According to rVV10, monoclinic Co3PdSe4S4 [No. 12] has a ΔEf of -0.3 eV/atom. At the DFT-PBEsol level, trigonal Pb3Zn5S6Te2 [No. 156] (on the lattice of Cd3Zn5S6Te2) shows an electron effective mass of 0.58 m_0. According to DFT-HSE06, cubic TaB12 [No. 225] has an electronic density of states near the Fermi level (within about 0.4 eV) of 0.105 states/eV per atom. According to rev-vdW-DF2, monoclinic SiF4 [No. 15] has an electron effective mass of 0.64 m_0. At the DFT-r2SCAN level, tetragonal CdHfN2 [No. 141] shows a density ρ of 10.43 g cm⁻³, an average nearest-neighbour interatomic distance of 2.209 Å, an a-axis length of 4.520 Å, a c of 9.936 Å and an average nearest-neighbor distance at the 4-coordinate Cd site of 2.280 Å. At the DFT (LDA) level, hexagonal Ni7Ge [No. 187] (+3.6% biaxial strain in the (0001) plane) shows an electronic density of states near the Fermi level (within about 0.2 eV) of 1.645 states/eV per atom, a spin polarization near the Fermi level of -57.05 % and a highest spin magnetic moment among all atomic sites of 0.558 Bohr magnetons. According to DFT-HSE06, orthorhombic Li2MgI4 [No. 65] has a density ρ of 4.202 g cm⁻³, an average nearest-neighbour interatomic distance of 2.942 Å, an a-axis length of 8.550 Å, a b-axis length of 12.01 Å, a c of 4.202 Å and an average distance from the I site to its first coordination shell of 2.974 Å. At the rVV10 level, Ti2ZrMoS8 [P2/m] shows a minimum distance from S to its nearest neighbors of 2.450 Å and a d_max from S to its first coordination shell of 2.545 Å. At the DFT (LDA) level, TmTlTe2 [R-3m] (remark: not the ground state) shows an electronic density of states near the Fermi level (within about 0.2 eV) of 4.022 states/eV per atom, a mean carrier speed at the Fermi energy of 0.564 10⁵ m/s, a spin polarization near the Fermi level of -89.74 % and a highest spin magnetic moment among all atomic sites of 1.431 Bohr magnetons. At the PET-MAD-S 1.6 (machine-learned potential) level, orthorhombic La2AsTe [No. 67] shows a mean atomic volume of 32 A^3/atom. At the mBEEF level, orthorhombic Cr3Fe5 [No. 65] (remark: doubtful) shows a calculated energy gap of 0.0 eV. According to EAM (force field), B19 TiAu [Pmma] (-1.5% uniaxial strain along [010]) has a mean atomic volume of 18 A^3/atom. In the lab, unstrained TiAu (Pm-3m) shows a volume of 17.23 Å³/atom (diffraction). According to SCAN, rhombohedral HfSn3S7Se [No. 160] (-2.4% biaxial strain in the (0001) plane) has a hole conductivity effective mass (directional harmonic mean) of 0.797 m_0. According to PBE0@PBE, orthorhombic Cd2ZnS2Se [No. 44] has a calculated energy gap of 2.8 eV. According to PBEsol+D3(BJ), rhombohedral Li2CaMgI6 [No. 146] has a calculated energy gap of 3.3 eV. At the DFT-HSE06 level, monoclinic Ag2Cd2InGa [No. 6] (+2.4% biaxial strain in the (001) plane) (remark: doubtful: it relaxed to a cell whose proportions differ from the given one's by over 8%) shows a calculated energy gap of 0.0 eV.